Computed values

wurtzite BP [P63mc] by PET-OMAD-S+D3(BJ) (machine-learned potential) => average volume per atom 11.3 A^3/atom; vs measured: BP (F-43m): volume = 11.68 Å³/atom (diffraction)
Ga2Zn [Fm-3m] by mBEEF => average volume per atom 17.9 A^3/atom
CuZrHf2N [P4/mmm] by DFT-HSE06 => average volume per atom 16.8 A^3/atom
Ca3WO6 [C2/m] by HSEsol => average volume per atom 12.8 A^3/atom; vs measured: Ca3WO6 (P21/c): volume = 12.91 Å³/atom (diffraction)
SnIr2Y [I4/mmm] by optB88-vdW => average volume per atom 18.8 A^3/atom
Pd2InTlF6 [Fm-3m] by DFT-PBEsol => average volume per atom 15.4 A^3/atom
Al4Ga2N3As3 [Cm] by DFT-HSE06 => average volume per atom 16.0 A^3/atom
ScInSe2 [P63/mmc], +2% biaxial strain in the (0001) plane by DFT-HSE06 => average volume per atom 26.2 A^3/atom
SnCdS2 [C2/m], ε_biax = +2.4% in the (001) plane by DFT-r2SCAN => average volume per atom 23.0 A^3/atom
hexagonal boron nitride, [11-20] axis strained uniaxially by +1% by r²SCAN+rVV10 => average volume per atom 8.8 A^3/atom; vs measured: unstrained BN (P63/mmc): volume = 9.04 Å³/atom (diffraction)
Mg3BeSe2Te2 [Pmm2] by PET-OMat-S+D3(BJ) (machine-learned potential) => average volume per atom 26.5 A^3/atom
ZrGeSb [P4/nmm], [001] axis strained uniaxially by +2% by HISS => average volume per atom 20.9 A^3/atom